First-principles data

At the r2SCAN+rVV10 level, ordered Na₀.₅Li₀.₅ScTe₂ (space group Cccm, #66) shows a volume of 26.9 Å³/atom.

According to HSE06, Zn₂(NH₂)F₃ (space group P2₁, #4) has a volume of 15.5 Å³/atom.

At the r2SCAN+rVV10 level, Cs₂Sr₂Nb₃O₁₀ (space group I4/mmm, #139) shows a volume of 15.1 Å³/atom.

According to r2SCAN+rVV10, MgSe (space group Pa-3) has a volume of 24.0 Å³/atom.

According to PBEsol, NbNi₆IrPt₃ZnAl₈ (space group Imm2, #44) has a volume of 12.8 Å³/atom.

At the r2SCAN+U level, polonium dioxide (PoO₂) (space group Fm3̄m, #225) shows a volume of 13.5 Å³/atom. Experimentally, it has a volume of 15.33 Å³/atom (diffraction).

At the r2SCAN+D4 level, SbPSeS₂ (space group P2₁/c, #14) shows a volume of 25.6 Å³/atom.

At the r2SCAN+rVV10 level, Rb₂Te₃ (space group Cmc2₁, #36) shows a volume of 40.5 Å³/atom. As measured, Rb2Te3 (Pnma) has a volume of 40.83 Å³/atom (diffraction).